HfSi7C8 (P3m1) by GFN1-xTB (tight binding) => average electron effective mass 4.97 m₀
WMoS2Se2 (P3m1) by PBE+D3(BJ) => lattice constant a 3.214 angstrom, unit-cell parameter c 12.40 angstrom, ρ 7.512 g/cm3, mean distance to the closest neighbouring atom 2.448 angstrom, shortest S–X distance (X in the first shell) 2.404 angstrom, longest S–neighbour distance in the first coordination sphere 2.412 angstrom
CdZn3Te4 (Cm) by revPBE => hole effective mass (harmonic mean over directions) 0.206 m₀
Ti2Nb2CN3 (Pmmm), +2% biaxial strain in the (100) plane, other dimensions held by GGA-PBEsol => mean distance to the closest neighbouring atom 2.172 angstrom, shortest Nb–X distance (X in the first shell) 2.148 angstrom, longest Nb–neighbour distance in the first coordination sphere 2.225 angstrom
HfTiSe2Te2, isolated sheet, uniaxial strain of +1% parallel to the shortest primitive vector by GGA-PBE => lattice constant a 3.801 angstrom, length of lattice vector b 6.507 angstrom, mean distance to the closest neighbouring atom 2.671 angstrom, out-of-plane distance between the outermost atoms 3.338 angstrom, shortest Hf–X distance (X in the first shell) 2.627 angstrom, longest Hf–neighbour distance in the first coordination sphere 2.907 angstrom
CuPt-type GaAs0.5Sb0.5, at a pressure of 6 GPa by GGA-PBE => average volume per atom 24.6 Å³/atom
CaTi2Sn2 (P4/nmm) by GGA-PBE => maximum local spin moment 0.863 Bohr magnetons
MnNBr (P-6m2), on the lattice of ReNBr by LDA => magnetic moment 0.56 μB/atom
Ca8Sb4OH2 (I4/mmm) by MACE-MPA-0 (machine-learned potential) => average volume per atom 24.4 Å³/atom
orthorhombic magnesium germanium nitride, ε_[001] = -0.75%, uniaxial by GGA-PBEsol => longest Ge–neighbour distance in the first coordination sphere 1.875 angstrom, mean ε_trans 0.174 %
PZT 50/50 (Pb2ZrTiO6) (Pmm2), ε_[100] = -0.75%, uniaxial by SevenNet-0 (machine-learned potential) => strain energy Es 0.279 meV/atom, axial stress under uniaxial loading (tensile positive) -0.817 GPa
BiSbSe3, isolated sheet, biaxial in-plane strain ε = +2% by GGA-PBE => strain energy Es 5.671 meV/atom, mean in-plane 2D stress (positive = tensile) 1.582 N/m
Mo3Si5C8 (P3m1) by GGA-PBEsol (remark: doubtful: it includes the strain energy of another functional's geometry) => heat of formation 0.17 eV per atom
lanthanum yttrium oxide (LaYO3) (P-3m1) by GGA-PBEsol (remark: without LO-TO splitting) => highest-frequency Γ mode without LO–TO splitting 543 cm⁻¹
TiVFe2 (P4/mmm), ε_[001] = +2.4%, uniaxial by GGA-PBEsol => magnetic moment 0.17 μB/atom
marcasite iron disulfide, -1% equibiaxial strain in (001) by GGA-PBE => average volume per atom 13.3 Å³/atom [expt.: unstrained FeS2 (Pnnm): volume = 13.61 Å³/atom (diffraction)]
Mo2N (I41/amd), +2% biaxial strain in the (001) plane, other dimensions held by r²SCAN => calculated VBM–CBM gap 0.00 eV [expt.: unstrained Mo2N (phase not stated): band gap = 0 eV (a metal, no gap)]
Li2FeCo3O8 (R3m) by GGA-PBEsol => density of states N(E) averaged over approximately EF ± 0.4 eV 0.432 states/eV per atom, spin polarisation of the electronic states near the Fermi level 55.23 %, maximum local spin moment 3.484 Bohr magnetons
La2Mn3AuSi4 (P-4m2) by GGA-PBE (remark: doubtful: it includes the strain energy of another functional's geometry) => heat of formation -0.52 eV per atom
LaCuAl3 (I4mm) by AM05 => density of states N(E) averaged over approximately EF ± 0.2 eV 0.274 states/eV per atom
K6ZnSe4 (P63mc), +1.5% equibiaxial strain in (0001) by HSE06@PBE => calculated VBM–CBM gap 2.45 eV
γ-Zn3P2O8 (P21/c), +1% uniaxial strain along [010] by GGA-PBEsol => average electron effective mass 0.43 m₀
GeBiSbTe4 (I-4m2) by LDA => heat of formation 0.02 eV per atom
AlBP2 (R3m) by LDA => average volume per atom 15.7 Å³/atom